Simulation summary

Formula, Symmetry, Case, Functional, Remark, Result, measured
Al6TiZr, "P-6m2, no. 187", -, PET-OMat-S (machine-learned potential), -, shear modulus (VRH average) 56.54 GPa; modulus of elasticity (Hill average) 142.1 GPa; elastic tensor component C11 185.0 GPa; elastic tensor component C12 53.89 GPa; elastic tensor component C13 71.03 GPa; elastic tensor component C33 124.1 GPa, -
SnSi2Ge, Cm, -, PET-MAD-S 1.6 (machine-learned potential), -, formation energy per atom 0.10 eV atom⁻¹, -
LuFeNO, P4/mmm, -, PBEsol, -, elastic tensor component C12 106.4 GPa; elastic tensor component C13 91.83 GPa; elastic tensor component C33 461.7 GPa; elastic tensor component C44 96.99 GPa; maximum atom-resolved spin moment 3.307 Bohr magnetons; ν_H 0.247, -
TaNbPt2, C2/m, -, PET-OMAD-S (machine-learned potential), -, bulk elastic modulus 240 GPa, -
15R-SiC, -, at 10 GPa, PET-OMat-S (machine-learned potential), -, atomic volume 10.0 Å³/atom, SiC (P3m1) at ambient pressure: volume = 10.35 Å³/atom (diffraction)
GaSbTeO6, "P312, no. 149", -, LDA, doubtful: it relaxed to a cell whose proportions differ from the given one's by over 8%, formation energy per atom -1.28 eV atom⁻¹, -
MoZrS4, "R3m, no. 160", -, GFN1-xTB (tight binding), doubtful: it relaxed to a cell whose proportions differ from the given one's by over 8%, computed E_g^dir 0.737 eV, -
AlPdIrZr, "F-43m, no. 216", -, HSE03, -, computed E_gap 0.00 eV, -
Zn3Cd4S6Se, "R3m, no. 160", at 4 GPa, Stillinger-Weber (force field), without LO-TO splitting, highest Γ-point phonon frequency 479 1/cm, -
ScAlN2, "C2/m, no. 12", -3% biaxial strain in the (100) plane, PBEsol, -, minimum optical phonon frequency ω_min at the Γ point (imaginary modes negative) 200.5 1/cm, -
B3AlP2Sb2, "P3m1, no. 156", -, PBEsol, -, shear modulus (VRH average) 71.42 GPa; modulus of elasticity (Hill average) 175.0 GPa; elastic tensor component C11 201.0 GPa; elastic tensor component C12 66.26 GPa; elastic tensor component C13 37.46 GPa; elastic tensor component C33 274.8 GPa, -
InAl2PAs2, Imm2, at 1 GPa, PBEsol, -, minimum optical phonon frequency ω_min at the Γ point (imaginary modes negative) 73.31 1/cm; mean κ_lat (T = 300 K) 22.58 W/m-K; direction-averaged lattice contribution to the thermal conductivity at 300 K with every element isotopically pure 22.62 W/m-K, -